1. NaBaAgSnS4 in #82: r2SCAN mean atomic volume 26 Å3/atom
2. Pb2SnS3 in #71: BEEF-vdW mean atomic volume 27 Å3/atom
3. InGa5N4As2 in #1: PBEsol mean atomic volume 15 Å3/atom
4. β-Ga2O3: PBEsol mean atomic volume 11 Å3/atom; vs measured: volume = 10.44 Å³/atom (273 K, diffraction)
5. Be4SO7 in #216: PET-OMat-S+D3(BJ) (machine-learned potential) mean atomic volume 8 Å3/atom
6. Ca3YSc2Pt6 in #5: PBEsol mean atomic volume 20 Å3/atom
7. chalcopyrite LiGaSe2: N12 mean atomic volume 23 Å3/atom; vs measured: LiGaSe2 (Pna21): volume = 22.98 Å³/atom (diffraction)
8. SiC in #12: GFN1-xTB (tight binding) mean atomic volume 12 Å3/atom; vs measured: SiC (R3m): volume = 10.33 Å³/atom (diffraction)
9. Mn2OsSi in #216: PET-OMat-S (machine-learned potential) (remark: not the ground state) mean atomic volume 12 Å3/atom
10. HfZr2N in #5: MACE-MPA-0 (machine-learned potential) mean atomic volume 18 Å3/atom
11. SrSnHgO2Br2 in #8: MACE-MPA-0 (machine-learned potential) mean atomic volume 24 Å3/atom
12. Ta3Sn2PbSe6 in #189: HSE06 mean atomic volume 24 Å3/atom
13. NaRhTe2 in #164: r2SCAN mean atomic volume 25 Å3/atom
14. BAl4As4Sb in #44: PET-MAD-S 1.6+D3(BJ) (machine-learned potential) mean atomic volume 22 Å3/atom
15. Mg3NSb in #221, at 2 GPa: PBEsol0 mean atomic volume 16 Å3/atom
16. PdAuSn4 in P4/mmm: MS-B86bl mean atomic volume 24 Å3/atom
17. Sr2Li2HfSe5 in C2/m: r2SCAN mean atomic volume 25 Å3/atom
18. RbKS5 in #8: PBEsol mean atomic volume 30 Å3/atom
19. Ti3W2 in #166: HSE06 mean atomic volume 16 Å3/atom
20. FeIr3 in #166: PBEsol mean atomic volume 13 Å3/atom
21. NiWS4 in #13: r2SCAN mean atomic volume 17 Å3/atom
22. Rb2PtSe2 in #71, +1.2% biaxial strain in the (100) plane: SOGGA mean atomic volume 29 Å3/atom
23. BaMgZrSe4 in P4/nbm, +1.6% biaxial strain in the (001) plane: HSE06 mean atomic volume 34 Å3/atom
24. Cu3Au-type Pt3Sn: HISS mean atomic volume 16 Å3/atom; vs measured: volume = 16.00 Å³/atom (diffraction)
25. TiTaC in #11: vdW-DF2 mean atomic volume 14 Å3/atom
26. K2NaZnF6 in #225: r2SCAN mean atomic volume 14 Å3/atom
27. MgZrF6 in #225: PET-MAD-S 1.6 (machine-learned potential) mean atomic volume 16 Å3/atom
28. La2Mn2O3S2 in I4/mmm: PBEsol (remark: not the ground state) mean atomic volume 16 Å3/atom
29. Y6SnGeC2 in #225: r2SCAN mean atomic volume 23 Å3/atom
30. bct Si in I4/mmm, at 6 GPa: PBEsol mean atomic volume 20 Å3/atom; vs measured: Si (Fd-3m) at ambient pressure: volume = 20.02 Å³/atom (298 K, diffraction)
31. ZrInAl2 in I-4m2: PBEsol mean atomic volume 19 Å3/atom
32. NaKTl2Br4 in Cmmm: PBEsol mean atomic volume 33 Å3/atom